First-principles data

Formula; Symmetry; System; experiment; Functional; Remark; Result
(010)-oriented Sn5S6 surface; C2/m; 11.2 Å film; -; DFT-HSE06; -; ionization potential 5.24 eV
AsSeCl; -; sheet; -; HSEsol; doubtful; electron affinity 4.01 eV
TaN; P-62m; -; -; WC; -; density of states within about 0.4 eV of the Fermi level 0.117 states/eV per atom
zircon-type ScVO4; -; -; volume = 11.79 Å³/atom (296 K, diffraction); DFT-r2SCAN; -; volume 11.8 Å³ per atom
SrMgGe; Pnma; (001) surface, 4.2 Å film; -; HISS; -; electron affinity 1.84 eV
double perovskite LiLa2ReO6; -; neutral rhenium vacancy (V_Re), 40-atom cell; -; r2SCAN+D3(BJ); -; "net spin moment of the cell 1 μB; largest spin moment on one atom 0.204 μB"
CaPt4Al6; P-6m2; germanium dopant on an aluminum site (Ge_Al) (5-fold site), 1 in 18; -; DFT-PBEsol; -; substitution energy 0.78 eV
ZrSe2Br2; P-1; sheet, 1 layer; -; HSE06+D3; -; calculated band gap 2.32 eV